First-principles data

calcium metagermanate (CaGeO₃) [R3̄] by r²SCAN => mean atomic volume 12 Å³ per atom [measured: CaGeO3 (Pnma): volume = 10.32 Å³/atom (diffraction)]
BaNiC2 [P41] by r²SCAN+rVV10 => mass density 5.92 g/cm3, formation energy ΔEcp relative to the most competing phases 62 meV atom⁻¹, atomisation energy per atom 5.74 eV per atom
NiBeP [Pnma] by r²SCAN => mass density 4.72 g/cm3, formation energy ΔEcp relative to the most competing phases 286 meV atom⁻¹, atomisation energy per atom 4.11 eV per atom, density of states at the Fermi energy 0.59 per eV per atom
CaAuSn [F4̄3m] by r²SCAN, for the best-conducting or the mean polarisation (remark: above a zero of ε1 at 1.62 eV that is too damped to count) => lowest plasmon energy (best-conducting or mean polarization) 3.64 eV
HfBeSi [P6₃/mmc] by r²SCAN+rVV10 => bulk modulus K 155 GPa
CuCd₂Se₂I [P3m1] by r²SCAN => formation enthalpy -0.6 eV per atom
Ni₃Si₂ [Pmmn] by r²SCAN => mean atomic volume 11 Å³ per atom
Co7ZnB4 [Pmm2] by r²SCAN (remark: the magnetic order is undecided) => magnetization M 0.2 μB/atom